Computed values

1. Rb2MgSiS4 (I-42m): hybrid DFT (HSE06) theoretical electronic band gap 4.82 eV
2. Ta2MoS6 (P63/mcm): DFT (PBE) theoretical electronic band gap 0.00 eV
3. VRbO3 (P4mm, tetragonal): r2SCAN+rVV10 theoretical electronic band gap 0.13 eV; vs measured: VRbO3 (Pbcm): band gap = 3.1 eV (powder, 295 K, diffuse reflectance)
4. HgTl2O2 (C2/m, monoclinic): hybrid DFT (HSE06) theoretical electronic band gap 1.85 eV
5. NiAg2O2 (R-3m, rhombohedral): DFT (PBEsol) theoretical electronic band gap 0.00 eV; vs measured: NiAg2O2 (C2/m): band gap = 0 eV (a metal, no gap)
6. CsRu(PO4)2 (P-3): r2SCANh theoretical electronic band gap 1.85 eV
7. Cu2RbF5 (C2/c, monoclinic): DFT (r2SCAN) theoretical electronic band gap 1.27 eV
8. BiAuLi2 (F-43m, cubic): hybrid DFT (HSE06) theoretical electronic band gap 0.00 eV
9. IrRhBa2N2 (P4/mmm, tetragonal): DFT (r2SCAN) theoretical electronic band gap 0.00 eV
10. TlPbI3 (Cmcm): an optimally tuned hybrid with spin-orbit coupling theoretical electronic band gap 2.51 eV; vs measured: band gap = 2.3 eV (indirect)
11. TaIrSn (F-43m): r2SCAN+rVV10 theoretical electronic band gap 1.17 eV; vs measured: optical gap = 2.4 eV (diffuse reflectance)
12. CdTl3SbO5 (P-1, triclinic): hybrid DFT (HSE06) theoretical electronic band gap 2.08 eV
13. ZnFeRbAs2 (I-4m2, tetragonal): r2SCANh theoretical electronic band gap 0.93 eV
14. SnI4O12 (P-1, triclinic): hybrid DFT (HSE06) theoretical electronic band gap 4.21 eV; vs measured: band gap = 3.96 eV
15. Au5Cs7O2 (Immm, orthorhombic): r2SCAN+rVV10 theoretical electronic band gap 1.05 eV
16. RaFeF6 (C2/m): r2SCAN+U theoretical electronic band gap 0.54 eV
17. pyrargyrite (Ag3SbS3): hybrid DFT (HSE06) theoretical electronic band gap 1.89 eV; vs measured: band gap = 1.91 eV (single crystal, 300 K, optical absorption edge)
18. VCrN2 (P-6m2, hexagonal): DFT (PBE) theoretical electronic band gap 0.00 eV
19. FeNa2Cl4 (I4_1/amd, tetragonal): r2SCAN+U theoretical electronic band gap 3.11 eV
20. ZrTe (P-6m2): DFT (r2SCAN) theoretical electronic band gap 0.00 eV
21. AgSbTeO6 (P312, trigonal): hybrid DFT (HSE06) theoretical electronic band gap 1.89 eV
22. SnSr2Na3KAs4 (P6_3cm, hexagonal): r2SCAN+rVV10 theoretical electronic band gap 0.66 eV
23. Co2F5 (Immm, orthorhombic): r2SCAN+U theoretical electronic band gap 1.64 eV
24. Bi2Sr2Ra (Pnma, orthorhombic): hybrid DFT (HSE06) theoretical electronic band gap 0.47 eV